With DFT-PBE, we obtain for PbAl7 in P4/mmm a calculated VBM–CBM gap of 0.00 eV. Calculations on TaS2 in P63mc (on the lattice of TaSe2) with DFT-PBE yield a calculated VBM–CBM gap of 0.00 eV. With HSE06@PBE, we obtain for MgBaS2O7 in Ama2 a calculated VBM–CBM gap of 2.14 eV. Calculations on ordered Mg0.5Zn0.5O in Pmn21 with AM05 yield a calculated VBM–CBM gap of 1.97 eV. As measured, Mg0.5Zn0.5O (alloy, P63mc) has a band gap of 4.5 eV (film). With PBE0@PBE, we obtain for SnBrI in P3m1 a calculated VBM–CBM gap of 3.23 eV. Calculations on Zn3S2Se in C222 (uniaxial [010] strain of +2.4%, laterally clamped) with PBE+D4 yield a calculated VBM–CBM gap of 0.84 eV. With hybrid DFT (HSE06), we obtain for AlInGa2O6 in P-3m1 a calculated VBM–CBM gap of 3.89 eV. With DFT (LDA), we obtain for SnCd2GeO6 in R3 (16 GPa) a calculated VBM–CBM gap of 1.62 eV. Calculations on Ge4Si3 in R3m (-3.6% biaxial strain in the (0001) plane) with hybrid DFT (HSE06) yield a calculated VBM–CBM gap of 0.58 eV. Calculations on Co4GeSi3 in R3 (+2% uniaxial strain along [1-100]) with optB88-vdW yield a calculated VBM–CBM gap of 0.00 eV. With DFT-PBE, we obtain for TiSiC2 in P63mc ((0001)-plane biaxial strain: +2%, cell clamped out of plane) a calculated VBM–CBM gap of 1.07 eV. With PBE0@PBE, we obtain for CdSnO3 in R32 (+1.6% biaxial strain in the (11-20) plane) a calculated VBM–CBM gap of 2.61 eV. In experiments on unstrained CdSnO3 (perovskite), the band gap is 3.0 eV. With DFT-PBE, we obtain for YNbO4 in P-4m2 (at 12 GPa) a calculated VBM–CBM gap of 1.58 eV. When YNbO4 (C2/c) at ambient pressure is measured, the band gap is 4.1 eV (powder, absorption edge and luminescence excitation). With HSE06@PBE, we obtain for cubic BaZrO3 in Pm-3m (+1.2% uniaxial strain along [111]) a calculated VBM–CBM gap of 4.98 eV. Experimentally, unstrained BaZrO3 (cubic perovskite, Pm-3m) has a band gap of 4.74 eV (UV-visible transmittance). Calculations on ScCuTe2 in P3m1 with GW (G0W0@PBEsol) yield a calculated VBM–CBM gap of 0.94 eV. Calculations on Al5PAs2Sb2 in Cm with PBEsol0 yield a calculated VBM–CBM gap of 2.22 eV. Calculations on Nb2S2SeTe in P3m1 (constrained to the Mo2S2SeTe lattice) with LAK yield a calculated VBM–CBM gap of 0.00 eV. Calculations on Ga2NP in P3m1 (-1% biaxial strain in the (0001) plane) with DFT (r2SCAN) yield a calculated VBM–CBM gap of 0.00 eV. Calculations on In3V3N8 in P-6 with DFT (LDA) (remark: doubtful: the gap is so narrow that the bands may be crossed or inverted) yield a calculated VBM–CBM gap of 0.09 eV. Calculations on Al4AsP3 in P-43m with DFT-PBEsol yield a calculated VBM–CBM gap of 1.14 eV. Calculations on HfSrSb2Te2 in P4mm with DFT (r2SCAN) yield a calculated VBM–CBM gap of 0.00 eV. Calculations on AlCo2Ir in P4/mmm with DFT-PBEsol yield a calculated VBM–CBM gap of 0.00 eV. With HSE03, we obtain for monoclinic lithium sulfate a calculated VBM–CBM gap of 7.87 eV. Calculations on titanium orthosilicate (TiSiO4) in Imm2 with HSEsol yield a calculated VBM–CBM gap of 5.57 eV.